Simulation summary

Compound  Symmetry  Case  observed  Functional  Remark  Result
rhombohedral In5Ga2As7  R3m  neutral indium-site vacancy (V_In) (site 2 of 5), 42-atom supercell, referenced to the pure elements  -  DFT (r2SCAN)  -  formation energy 3.6 eV
monoclinic NiTa2S6  C2/m  -  -  r2SCAN+D3(BJ)  -  density of states within about 0.2 eV of the Fermi level 0.121 states/eV per atom
γ-Si3N4  Fd-3m  Mg substituting for Si (6-fold site), 16.7% Mg  undoped Si3N4 (cubic spinel, Fd-3m): band gap 4.8 eV (powder, soft X-ray absorption and emission spectroscopy)  DD-PBE0  -  calculated widest gap near the Fermi level 2.324 eV; calculated gap between filled and empty levels 0.000 eV; net spin moment of the cell 1.971 μB; largest spin moment on one atom 0.253 μB
HfZr3Sb2P2  P3m1  (11-20) surface, 3.8 Å film  -  DFT-PBEsol  -  work function 4.6 eV
orthorhombic WTiO4  P2_12_12  (100) facet, d_slab = 7.0 Å  -  DFT (LDA)  -  work function 5.5 eV
orthorhombic Ba4Ag3Cu  Pmm2  neutral barium-site vacancy (V_Ba) (next to 3 Ag and 4 Cu), 32-atom host supercell  -  DFT-PBEsol  -  density of states within about 0.4 eV of the Fermi level 0.724 states/eV per atom
CaZnGe  P63/mmc  -  -  DFT (r2SCAN)  -  formation energy -0.6 eV/atom
tetragonal MnBeSe2  P-4m2  -  -  WC  -  magnetic moment 1.2 μB/atom
CrAsTe  Pca21  (100) surface, 9.4 Å film  -  hybrid DFT (HSE06)  -  largest spin moment on one atom 3.331 μB
LaRhAl2  -  film with its surfaces parallel to the (001) planes, roughly 11 angstroms thick, using the ordered phase's crystallographic axes  -  DFT (r2SCAN)  -  work function 4.0 eV
brownmillerite C2A  -  copper atom occupying a calcium lattice site (Cu_Ca), 1 of 8 replaced  -  DFT-PBEsol  -  substitution energy 6.3 eV
hexagonal Y2Ni3Cu  P6_3/mmc  neutral yttrium-site vacancy (V_Y), 36-atom supercell, referenced to the pure elements  -  DFT (r2SCAN)  -  formation energy 0.3 eV
tetragonal SrLa4Te5  I4/mmm  neutral tellurium-site vacancy (V_Te) (next to 2 La and 4 Sr), 30-atom host supercell  -  DFT (r2SCAN)  -  mean outward shift of the defect site's first shell of neighbours -0.027 Å; largest shift of a host atom 0.141 Å
tetragonal Sc5Pd2Au  I4/mcm  neutral scandium-on-gold antisite defect (Sc_Au), 32-atom supercell, referenced to the pure elements  -  vdW-DF-C09  doubtful: it includes the strain energy of another functional's geometry  formation energy 2.1 eV
Sn2Te5  C2/m  -  -  TM  doubtful: it includes the strain energy of another functional's geometry  formation energy -0.1 eV/atom
tetragonal VPt12Pd3  P4/mmm  -  -  rev-vdW-DF2  -  density of states within about 0.4 eV of the Fermi level 1.350 states/eV per atom